Computed values

We ran DFT-LDA on LaI3 [Fm-3m, cubic] and found that its volume is 31.8 Å³ per atom.

We ran DFT (PBE) on antifluorite Li2S and found that its volume is 15.5 Å³ per atom. Experimentally, it has a volume of 15.62 Å³/atom (diffraction).

When ordered CdSe0.5S0.5 [Cm, monoclinic] is calculated with DFT (PBE), the volume is 27.7 Å³ per atom.

When ordered PbTe0.5Se0.5 [P4/mmm, tetragonal] is calculated with DFT-LDA, the volume is 30.2 Å³ per atom.

We ran DFT (PBEsol) on palladinite (PdO) and found that its volume is 12.3 Å³ per atom. In the lab, PdO (P42/mmc) shows a volume of 12.23 Å³/atom (diffraction).

We ran PET-MAD-S 1.6 (machine-learned potential) on Au2S [Pn-3m, cubic] and found that its volume is 24.8 Å³ per atom. In the lab, Au2S (Pn-3m) shows a volume of 21.09 Å³/atom (diffraction).

When InBN2 [P-4m2, tetragonal] (biaxially strained by -3% in the (001) plane) is calculated with PBE+D3, the volume is 9.6 Å³ per atom.

When wurtzite InN [P63mc] (+1.5% biaxial strain in the (0001) plane) is calculated with revPBE+D3(BJ), the volume is 16.0 Å³ per atom. As measured, unstrained InN (P63mc) has a volume of 15.39 Å³/atom (diffraction).

When orthorhombic OsB2 [Pmmn, orthorhombic] (biaxially strained by +2.4% in the (010) plane) is calculated with DFT (PBE), the volume is 9.6 Å³ per atom. When unstrained OsB2 (Pmmn) is measured, the volume is 9.18 Å³/atom (diffraction).

When Ge2SiC [P-4m2, tetragonal] is calculated with PBE+D3, the volume is 16.8 Å³ per atom.

When Be [P6_3/mmc, hexagonal] (biaxially strained by +1.5% in the (10-10) plane) is calculated with DFT (PBE), the volume is 8.1 Å³ per atom. Measurements on unstrained Be (P63/mmc) find a volume of 8.11 Å³/atom (diffraction).

We ran PET-OMat-S (machine-learned potential) on AlBP2 [R3m, rhombohedral] (-1% [11-20] uniaxial strain) and found that its volume is 16.1 Å³ per atom.

We ran MEAM (force field) on Cr [Im-3m] and found that its volume is 12.0 Å³ per atom. Measurements on Cr (Im-3m) find a volume of 11.99 Å³/atom (diffraction).

We ran EAM (force field) on cubic Laves phase ZrMo2 (biaxially strained by +1.2% in the (001) plane) and found that its volume is 18.3 Å³ per atom. In the lab, unstrained ZrMo2 (Fd-3m) shows a volume of 18.20 Å³/atom (diffraction).

We ran DFT (PBE) on AlB2-type MgB2 [P6/mmm] (-1% uniaxial strain along [11-20]) and found that its volume is 9.5 Å³ per atom. Measurements on unstrained MgB2 (P6/mmm) find a volume of 9.68 Å³/atom (diffraction).

When InCl [Cmcm, orthorhombic] is calculated with DFT (PBE), the volume is 30.4 Å³ per atom. Measurements on InCl (P213) find a volume of 29.56 Å³/atom (diffraction).

When ordered CdTe0.75S0.25 [P-43m, cubic] is calculated with DFT (PBEsol), the volume is 31.7 Å³ per atom.

When CaC2-I [I4/mmm] is calculated with DFT-LDA, the volume is 14.8 Å³ per atom. When CaC2 (P-1) is measured, the volume is 16.32 Å³/atom (diffraction).

When cubic antiperovskite K3OI is calculated with MACE-MPA-0 (machine-learned potential), the volume is 31.9 Å³ per atom. Experimentally, K3OI (Pm-3m) has a volume of 29.49 Å³/atom (diffraction).

When RbO3F [R3m] is calculated with DFT (PBEsol), the volume is 19.3 Å³ per atom.

When ordered CdS0.5Te0.5 [P-4m2, tetragonal] is calculated with DFT (PBE), the volume is 30.6 Å³ per atom.

We ran DFT-LDA on TaNbRu2 [P4/mmm] and found that its volume is 15.3 Å³ per atom.

We ran DFT (PBEsol) on hcp Ag [P6_3/mmc, hexagonal] and found that its volume is 16.7 Å³ per atom. As measured, it has a volume of 17.81 Å³/atom (diffraction).

We ran DFT (PBEsol) on CuAu-ordered InGaSb2 [P-4m2] and found that its volume is 31.5 Å³ per atom.